{"formula": "copper", "sg": "Fm-3m", "case": "brittle cleavage along a (111) sheet of Ru solutes occupying Cu lattice sites, 1 Ru per 4 primitive in-plane unit cells (planar density 4.52 × 10¹⁴ cm⁻²), electrically neutral cell, cleaved between layers initially 2.06 Å apart, Ru on the relaxed fracture surface", "xc": "DFT (r2SCAN)", "work function (of the face with Ru) [eV]": 5.0}
{"formula": "titanium(III) nitride (201)", "sg": "Fm-3m", "case": "non-reconstructed, misoriented from the (100) plane", "xc": "r2SCAN+rVV10 on rescaled PBEsol geometries", "remark": "not checked against measurements", "work function [eV]": 3.0, "expt.": "TiN (Fm-3m): work function = 3.74 eV (approximate value)"}
{"formula": "nickel monoaluminide (100)", "sg": "Pm-3m", "case": "outer planes as cut: Ni/Al/Ni/Al at depths of 0.0/1.4/2.9/4.3 Å", "xc": "r2SCAN+rVV10//rev-vdW-DF2", "remark": "not checked against measurements", "work function [eV]": 4.7, "expt.": "NiAl (CsCl structure (B2), Pm-3m): work function = 4.81 eV ((110) face, photoemission low-energy cutoff)"}
{"formula": "wolfram (320)", "sg": "Im-3m", "case": "non-reconstructed, misoriented from the (110) plane", "xc": "DFT-PBEsol", "remark": "not checked against measurements", "work function [eV]": 4.6, "expt.": "work function = 4.4 eV ((320) face)"}
{"formula": "Al3Sc", "case": "(112) surface, L12 structure, unreconstructed, vicinal to (111), second lowest-energy edge termination in PBEsol at midway chemical potentials, whose least coordinated atom is Al with 7 neighbours, with 0.33 fewer Sc atoms per period than the crystal and its terraces would have", "xc": "r2SCAN+rVV10 on rescaled PBEsol geometries", "remark": "not checked against measurements", "work function [eV]": 4.2}
{"formula": "CuAl (111)", "sg": "C2/m", "case": "outer planes as cut: Al2/Cu/AlCu/Cu at depths of 0.0/0.8/1.1/1.4 Å, axes: 12.1 × 4.1 × 6.9 Å", "xc": "rev-vdW-DF2", "remark": "not checked against measurements", "work function [eV]": 4.5}
{"formula": "Mo", "sg": "Im-3m", "case": "(501) surface, unreconstructed, vicinal to (100)", "xc": "RPBE on rescaled PBEsol geometries", "remark": "not checked against measurements", "work function [eV]": 3.6, "expt.": "Mo (Im-3m): work function = 4.36 eV"}
{"formula": "hafnium monosilicide (201)", "sg": "Pnma", "case": "outer planes as cut: Si/HfSi/Hf/Hf at depths of 0.0/0.6/1.2/1.4 Å, axes: 6.9 × 3.8 × 5.2 Å", "xc": "RPBE//rev-vdW-DF2", "remark": "not checked against measurements", "work function [eV]": 4.3}